cesium sodium bismuth iodide (Cs2NaBiI6) [Fm-3m], (111) biaxial strain, ε = +1.5% by PET-MAD-S 1.6 (machine-learned potential) -> volume per atom 47.7 Å³/atom
L21 FeCo2In by PBEsol -> volume per atom 12.8 Å³/atom [experimental value: volume 11.67 Å³/atom (diffraction)]
strontium barium zirconium oxide (SrBaZr2O6) [Pmm2] by SevenNet-l3i5 (machine-learned potential) -> volume per atom 15.1 Å³/atom
zirconium molybdenum sulfide (ZrMoS4) [P-6m2] by GFN1-xTB (tight binding) (remark: doubtful: it relaxed to a cell whose proportions differ from the given one's by over 8%) -> volume per atom 19.5 Å³/atom